- BaSi<sub>2</sub>O<sub>5</sub> [Cmc2<sub>1</sub>, no. 36]: DFT (PBE) formation energy -2.86 eV/atom; vs lab value: BaSi2O5 (Pnma): formation enthalpy = -2553 kJ/mol (298 K, calorimetry)
- KCmPd6 [Fm-3m]: DFT (r2SCAN) formation energy -0.24 eV/atom
- KZr<sub>2</sub>N<sub>3</sub> [I4/mmm, no. 139]: DFT (PBE) net magnetic moment 0.00 μB/atom
- KCuF2 [I41/amd]: hybrid DFT (HSE06) net magnetic moment 0.00 μB/atom
- ZnCN<sub>2</sub> [I-42d, no. 122]: DFT (r2SCAN) volume 13.1 Å³/atom; vs lab value: volume = 13.16 Å³/atom (293 K, diffraction)
- Eu<sub>2</sub>O<sub>2</sub>Se [P-3m1, no. 164]: the Hubbard-I limit (on PBEsol, with multiplets scaled to measurement) charge-transfer energy from the filled bands to the 4f shell 2.7 eV, valence of the lanthanide in the Hubbard-I limit 3
- K<sub>6</sub>TcAs<sub>4</sub> [P6<sub>3</sub>mc, no. 186], double counting: following, kelvin: 600: PBEsol+DMFT at 600 K magnetic ions' share of the states at the poorer edge of that gap 0.0 %
- TaRhP [Pnma]: DFT (r2SCAN) bulk modulus 259 GPa
- Na<sub>2</sub>Hg<sub>3</sub>O<sub>4</sub> [C2/m, no. 12]: DFT (r2SCAN) formation energy -0.81 eV/atom
- MgSiO<sub>2</sub>(OH)<sub>2</sub> [Pm, no. 6]: HSE06+D3 computed least direct gap 7.29 eV, density 3.49 g/cm³, energy above competing phases 109 meV/atom; vs lab value: MgSiO2(OH)2 (phase H, Pnnm): density = 3.47 g/cm³
- Na<sub>2</sub>ZnAs [Cmcm, no. 63]: DFT (PBE) formation energy -0.26 eV/atom
- Ag<sub>2</sub>BaMnV<sub>2</sub>O<sub>8</sub> [P-3, no. 147]: r2SCAN+U volume 13.9 Å³/atom; vs lab value: volume = 13.95 Å³/atom (diffraction)
- MnRhTe [F-43m, no. 216]: r2SCAN+rVV10 largest atomic moment 4.03 μB, magnetisation 0.84 T, size of the spin polarisation at Fermi level 66 %, lead of parallel spins over the best other order 23 meV per magnetic atom
- Ba<sub>3</sub>MgSi<sub>2</sub>O<sub>8</sub> [P-3m1, no. 164]: hybrid DFT (HSE06) computed least direct gap 6.74 eV
- MgSO<sub>4</sub> [R-3, no. 148]: r2SCAN+rVV10 net magnetic moment 0.00 μB/atom
- SrLaON [P2<sub>1</sub>/c, no. 14]: DFT (PBE) net magnetic moment 0.00 μB/atom
- Cs<sub>2</sub>Ag<sub>2</sub>SnTe<sub>4</sub> [Ibam, no. 72]: r2SCAN+rVV10 energy above competing phases -7 meV/atom
- UIr<sub>3</sub>Si<sub>2</sub> [P6/mmm, no. 191]: DFT (PBE) net magnetic moment 0.37 μB/atom
- LiB<sub>3</sub>O<sub>5</sub> [Cmc2<sub>1</sub>, no. 36]: DFT (r2SCAN) net magnetic moment 0.00 μB/atom
- CaBePCl [P-3m1]: DFT (r2SCAN) net magnetic moment 0.00 μB/atom
- RbPdSn3 [P63/mmc]: r2SCAN+rVV10 net magnetic moment 0.00 μB/atom
- NiMnF<sub>6</sub> [R-3, no. 148]: r2SCAN+U fit to orders, Monte Carlo Curie temperature by the fit to orders 45 K; vs lab value: Curie temperature = 39 K (ordered VF3 type)
- CuReO<sub>4</sub> [I-4, no. 82]: DFT (PBE) density 3.33 g/cm³, energy above competing phases -59 meV/atom, cohesive energy 5.34 eV/atom; vs lab value: CuReO4 (phase not stated): density = 5.7 g/cm³
- RbGa<sub>4</sub>As<sub>2</sub> [Cmce, no. 64]: r2SCAN+rVV10 volume 25.0 Å³/atom
- Ag<sub>2</sub>Ti<sub>4</sub>N<sub>3</sub> [P-3m1, no. 164]: a learned potential, on a structure that the potential relaxed and DFT didn't volume by a learned potential, on a structure that it relaxed and DFT didn't 12.01 Å³ per atom, formation energy by a learned potential, on a structure that it relaxed and DFT didn't -1.212 eV per atom, energy above rivals by a learned potential, on a structure that it relaxed and DFT didn't 56 meV per atom
- Ca<sub>2</sub>Be(N<sub>3</sub>)N<sub>2</sub> [R-3m, no. 166]: DFT (PBE) largest atomic moment 0.26 μB, magnetisation 0.09 T, size of the spin polarisation at Fermi level 100 %, lead of parallel spins over the best other order 0.0 meV per magnetic atom
- Na<sub>3</sub>Y<sub>3</sub>I<sub>2</sub>Br<sub>10</sub> [P2/m, no. 10]: DFT (PBE) volume 48.2 Å³/atom
- CaZn [Pm-3m, no. 221]: r2SCAN+rVV10 net magnetic moment 0.00 μB/atom
- SrAg2TiSe4 [I222]: HSEsol net magnetic moment 0.00 μB/atom
- Ta5NiSi2 [I4/mcm]: DFT (r2SCAN) density 13.50 g/cm³, cohesive energy 7.17 eV/atom, states at Fermi level 0.82 per eV per atom
- HfMn<sub>2</sub> [P6<sub>3</sub>/mmc, no. 194], no spin: DFT (r2SCAN) density 11.64 g/cm³, cohesive energy 4.22 eV/atom, states at Fermi level 1.23 per eV per atom
- CoF3 [C2/c]: spin-polarised G₀W₀@HSE06 (with PBE+U's spin-orbit coupling added) splitting of the conduction edge between the spins by G0W0 from HSE06 with spin-orbit coupling 0.00 eV, band gap by G0W0 from HSE06 with spin-orbit coupling 5.62 eV, margin from the conduction edge up to the lowest empty d level by G0W0 from HSE06 with spin-orbit coupling 0.00 eV